crystal, space group, case, experimental value, functional, remark, result
Ag5Ir, Cmmm, -, -, PET-OMat-S (machine-learned potential), -, bulk modulus 113 GPa
CuTi3, Fm-3m, on the lattice of Ti3Ir, -, PBEsol, -, density of states within about 0.2 eV of the Fermi level 1.574 states/eV per atom; mean Fermi velocity 1.961 10⁵ m/s; spin polarisation near the Fermi level -9.00 %; largest spin moment on one atom 0.572 μB
Sn3TiS6Te2, P3m1, -1.5% uniaxial strain along [11-20], -, HSE06+D3(BJ), -, volume 22.5 Å³/atom
rock-salt TaO, -, -, -, M06-SX, -, density of states within about 0.4 eV of the Fermi level 0.466 states/eV per atom
Sn3TaS5Te3, Pm, -, -, HSE06, doubtful: it includes the strain energy of another functional's geometry, energy of formation -0.42 eV/atom
Ga9NAs8, P31m, +1.6% biaxial strain in the (10-10) plane, -, r²SCAN, -, lattice constant c 9.743 Å; density 5.272 g/cm³; mean distance to the nearest neighbour 2.318 Å; shortest distance from N to its first shell of neighbours 2.060 Å; longest distance from N to its first shell of neighbours 2.080 Å; strain normal to the (10-10) plane -0.823 %
ordered Mg0.5Cd0.5O, R3m, -, -, PBEsol on HSE06 bands + SOC, -, electron mobility at 300 K (mean over directions) 183.7 cm²/(V s); electron mobility at 300 K (in the basal plane) 170.4 cm²/(V s); electron mobility at 300 K (along c) 210.2 cm²/(V s)
Ba4FeCuO6, C2/m, -, -, sX-LDA, doubtful, largest spin moment on one atom 4.032 μB
ScSbSe3, P2_1/m, -, -, PBEsol, -, energy of formation -0.95 eV/atom
Ir5Ti, Cmmm, -, -, PET-OMat-S (machine-learned potential), -, bulk modulus 297 GPa
Mo2TiTa, C2/m, on the lattice of TaWMo2, -, PBEsol, -, electron-phonon coupling constant λ 0.734; electrons' mean free path at 300 K 4.263 nm
CuPd2Mg, Fm-3m, -, -, r2SCAN+D3(BJ)-ATM, -, "density of states within about 0.2 eV of the Fermi level 0.171 states/eV per atom; mean Fermi velocity 10.12 10⁵ m/s; Drude plasma energy (mean over directions) 5.781 eV; resistivity times mean free path, ρλ (mean over directions) 15.14 10⁻¹⁶ Ω m²"
LaCuGa, C2/m, -, -, r²SCAN, -, volume 21.5 Å³/atom
ScInCs2S4, P-3m1, -, -, r²SCAN, without LO-TO splitting, top optical phonon 341 cm-1
HgLiCsSe2, I-4m2, -, -, PBEsol, -, volume 27.5 Å³/atom
Mg4IrPdLa2, Amm2, on the lattice of La2PdIrIn4, -, r²SCAN, -, mean distance to the nearest neighbour 2.767 Å; mean distance from the Mg site to its 12 nearest neighbours 3.212 Å
TiS, P-6m2, -, -, SCAN, -, density of states within about 0.4 eV of the Fermi level 0.268 states/eV per atom
baddeleyite-type TiO2, -, -, volume 8.68 Å³/atom (diffraction), r²SCAN, -, volume 9.7 Å³/atom
Mg2NF, R-3m, -, -, DD-r2SCANH, -, calculated smallest direct gap 3.309 eV
PdPtSe4, P2_1/c, +1.5% biaxial strain in the (001) plane, -, rVV10, -, calculated band gap 0.00 eV
Ti2YN3, I4/mmm, at 6 GPa, -, LDA, -, density of states within about 0.2 eV of the Fermi level 0.380 states/eV per atom
Eu6STe5, C2/m, -, -, MACE-MPA-0 (machine-learned potential), -, lowest optical phonon at the zone centre (negative if imaginary) 48.48 cm⁻¹
CSe2, Cmce, at 1.5 GPa, -, HSE06+D3, doubtful: two programs disagree under rVV10, lattice constant a 6.358 Å; lattice constant b 5.584 Å; lattice constant c 9.007 Å
GaZr6Ge, P-6m2, -, -, N12, -, volume 20.0 Å³/atom